Computed values

Task: estimate the r2SCAN+rVV10 result for CoMn3O8Tl (#164).
Answer: shear modulus of elasticity 34 GPa and Young's modulus 87 GPa

Task: estimate the DFT-r2SCAN result for GdScAu2 (Fm-3m).
Answer: shear modulus of elasticity 15 GPa and Young's modulus 42 GPa

Task: estimate the PET-MAD corrected by r2SCAN result for LiInSi2O6 (C2/c).
Answer: mean linear thermal expansion coefficient from 300 to 1200 K by molecular dynamics with a DFT-corrected potential 9.1 ppm/°C, unsigned secant linear expansion coefficient α from 300 K to 1200 K 9.1 ppm/°C and highest minus lowest linear CTE along the crystallographic axes (300 to 1200 K, molecular dynamics with a DFT-corrected force field) 13.4 ppm/°C

Q: What does DFT-PBE give for BaNpO3 (#62)?
A: The calculated density is 8.24 g/cm3, the energy relative to the most stable decomposition products is -99 meV/atom, the cohesion energy is 6.26 eV per atom and the N(E_F) is 1.12 per eV per atom.

Task: estimate the DFT-r2SCAN result for In12Mg3Ni2 (#139).
Answer: formation energy per atom -0.06 eV per atom

Task: estimate the r2SCAN+U result for Fe8MgMn3O16 (#115).
Answer: net magnetic moment μ 0.89 μ_B/atom

Task: estimate the DFT-r2SCAN result for C4Sc3Si (#71) (spin-paired calculation).
Answer: bulk elastic modulus 189 GPa

Task: estimate the PBEsol against the same mixture result for LiO5Ti3 (#8) (compare: mixture).
Answer: PBEsol energy relative to the mixture of competing phases 14 meV/atom

Task: estimate the DFT-r2SCAN result for MnP-type nickel monosilicide.
Answer: calculated density 6.06 g/cm3, cohesion energy 5.14 eV per atom and N(E_F) 0.25 per eV per atom
Measurements on NiSi (Pnma) find a density of 5.93 g/cm³.

Task: estimate the r2SCANh result for NiAs-type baria.
Answer: formation energy per atom -2.74 eV per atom
Experiment gives BaO (NaCl type, Fm-3m) a formation enthalpy of -553.5 kJ/mol (298 K).

Q: What does DFT-r2SCAN give for Ce2Co15Ga2 (#166)?
A: The mean atomic volume is 13.0 A^3/atom.

Q: What does DFT-r2SCAN give for Au2In4Np2Y3 (#55)?
A: The calculated density is 9.48 g/cm3, the energy relative to the most stable decomposition products is -5 meV/atom, the cohesion energy is 4.08 eV per atom and the N(E_F) is 0.49 per eV per atom.

Task: estimate the r2SCAN with independent particles and G0W0's gap, where absorption reaches 1 per μm result for La2S2Se (#62) (gap: G0W0, wavelength: 589, thickness: 500) (remark: 0.57 eV above the gap).
Answer: E(α = 1 μm⁻¹) 2.28 eV

Q: What does DFT-r2SCAN give for Tl2O3 (Pmma)?
A: The net magnetic moment μ is 0.00 μ_B/atom.

Q: What does r2SCAN+U give for Ca3MnAsF5 (P4/nmm)?
A: The formation energy per atom is -3.39 eV per atom.

Task: estimate the DFT-r2SCAN result for KNaO (#194).
Answer: calculated density 2.58 g/cm3, energy relative to the most stable decomposition products 63 meV/atom and cohesion energy 2.79 eV per atom

Task: estimate the r2SCAN+rVV10 result for ReCl3 (R32).
Answer: mean atomic volume 27.7 A^3/atom
In the lab, ReCl3 (R-3m) shows a volume of 26.13 Å³/atom (diffraction).

Q: What does r2SCAN+U give for CaF6Fe (#9)?
A: The formation energy per atom is -2.90 eV per atom.

Q: What does HSEsol give for AgSbSe2 (silver antimony diselenide) (#166)?
A: The formation energy per atom is -0.21 eV per atom.
When AgSbSe2 (Fm-3m) is measured, the formation enthalpy is -91 kJ/mol (298 K, EMF).

Task: estimate the DFT-r2SCAN result for CdCsKO2 (#14).
Answer: mean atomic volume 21.2 A^3/atom

Q: What does r2SCAN+D4 give for (C4H6O4)(Br2) (#2)?
A: The mean atomic volume is 13.0 A^3/atom.

Q: What does r2SCAN+U give for K2LiMnF6 (I4/mmm)?
A: The formation energy per atom is -3.05 eV per atom.

Q: What does DFT-r2SCAN give for LaSbO4 (lanthanum orthoantimonate) (#13)?
A: The shear modulus of elasticity is 62 GPa and the Young's modulus is 160 GPa.

Q: What does r2SCAN+U give for Mn2O5Sb2 (#5)?
A: The maximum on-site magnetic moment is 3.99 Bohr magnetons, the magnetisation μ_0M is 0.00 T and the energetic preference for ferromagnetism over the lowest-lying alternative ordering is -64.4 meV per magnetic atom.

Q: What does HSE06 with spin-orbit coupling give for SrS (Pm-3m)?
A: The ΔE_g (smallest vertical gap minus band gap, HSE06 with SOC) is 0.14 eV and the HSE06 energy gap without minus with spin-orbit interaction is 0.00 eV.

Q: What does DFT-HSE06 give for Br6RbSb (#148)?
A: The theoretical E_g is 1.92 eV.

Task: estimate the DFT-HSE06 result for K2P4O11 (C2).
Answer: theoretical E_g 7.05 eV

Q: What does DFT-r2SCAN give for PbPdTl (#64)?
A: The net magnetic moment μ is 0.00 μ_B/atom.

Task: estimate the DFT-r2SCAN result for C2N2Pt (#65).
Answer: theoretical E_g 3.02 eV

Task: estimate the DFT-r2SCAN result for half-Heusler BiRhZr.
Answer: bulk elastic modulus 134 GPa

Task: estimate the DFT-r2SCAN result for NiPd3Zn (P4/nmm).
Answer: calculated density 10.75 g/cm3, energy relative to the most stable decomposition products 35 meV/atom, cohesion energy 3.94 eV per atom and N(E_F) 0.59 per eV per atom

Q: What does DFT-r2SCAN give for Si3CON2 (Pmc21)?
A: The calculated density is 3.08 g/cm3, the energy relative to the most stable decomposition products is 129 meV/atom and the cohesion energy is 6.13 eV per atom.